lithium hydride [Fm-3m, #225] / r2SCAN / cell volume per atom 8.0 Å^3/atom [experiment: volume 8.45 Å³/atom (diffraction)]
AgHg₂Xe₂I₅ [Cm, #8] / HSE06 / calculated minimum direct energy gap 2.20 eV
NaAl2OF5 [P4/mmm] / r2SCAN / cell volume per atom 10.7 Å^3/atom
Y₂FeGa₆ [Fm-3m, #225] / PBE / calculated energy gap 0.00 eV
MgCr₂O₂Cl₄ [P2₁/c, #14] / r2SCAN+rVV10 / formation energy per atom -2.11 eV atom⁻¹
cesium metaborate [Cmc2₁, #36] / r2SCAN+rVV10 / B_0 39 GPa
AgNi₂F₆ [P2₁/c, #14] / r2SCAN+rVV10 / maximal altermagnetic spin-splitting energy 0.16 eV / mean altermagnetic spin-splitting energy ⟨ΔE⟩ 0.022 eV / E(lowest non-altermagnetic order) − E(lowest altermagnetic order) 5.3 meV per magnetic atom
YbGa₂ [P6₃/mmc, #194] / r2SCAN / theoretical density 8.61 g cm⁻³ / energy above the convex hull of competing phases -55 meV atom⁻¹ / cohesive energy 3.24 eV atom⁻¹ / electronic DOS g(E_F) 0.29 per eV per atom